{"formula": "Sc3Ni9In4", "sg": "Pm-3m", "xc": "r2SCAN meta-GGA", "volume [Å³/atom]": 14.5}
{"formula": "A15 Zr3Hg", "xc": "DFT (PBE)", "volume [Å³/atom]": 21.9, "experimental value": "volume 21.48 Å³/atom (diffraction)"}